SrSi2 in R-3m / PBEsol / cell volume per atom 24.4 Å³/atom; vs expt.: SrSi2 (P4332): volume = 23.26 Å³/atom (diffraction)
(11-20)-oriented Ge3SSeTe surface in P3m1, 6.0 Å thick / r2SCAN (remark: doubtful: it includes the strain energy of another functional's geometry) / γ_surf 0.28 J/m²
CdSn5O6 in Pm, two-dimensional crystal, 1-layer / PBE+D3(BJ) / energy of cleavage 0.56 J/m²
LaYO3 in P3m1 / PBEsol / calculated energy band gap 4.01 eV
(010)-oriented MgZn3O4 surface in Amm2, 11.7 Å thick / PBEsol / average nearest-neighbor distance 1.906 Å / geometric slab thickness excluding atomic radii 10.74 Å / min. internuclear distance 1.844 Å
(110)-oriented SnGeSeTe surface in P4mm, 11.8 Å thick / TPSS / electron affinity χ 3.65 eV
O1-lithium titanium disulfide, As at the S position, doped with 25% arsenic / LDA / D(E) averaged from about 0.4 eV below to about 0.4 eV above EF 0.449 states/eV per atom
PdPt3 in Pm-3m / WC (remark: doubtful) / D(E) averaged from about 0.4 eV below to about 0.4 eV above EF 1.511 states/eV per atom / mixing energy relative to Pt and Pd in the Fm-3m structure -23.21 meV/atom
(100)-oriented Ni2GeSi surface in Pmn2_1, 8.4 Å thick / PBE / vacuum work function 4.72 eV
rock-salt hafnium monocarbide in Fm-3m / PBEsol / length of lattice vector a 4.609 Å / mass per unit volume 12.92 g cm⁻³ / average nearest-neighbor distance 2.305 Å / min. internuclear distance 2.305 Å; vs expt.: a = 4.641 Å, density = 12.76 g/cm³ (cubic, theoretical (fully dense))
HgZn3TeSe3 in Cm / revPBE / electron band mass 0.06 m_0
(11-20)-oriented Mg2ZnSTe2 surface in P3m1, 4.3 Å thick / PBE / calculated energy band gap 2.55 eV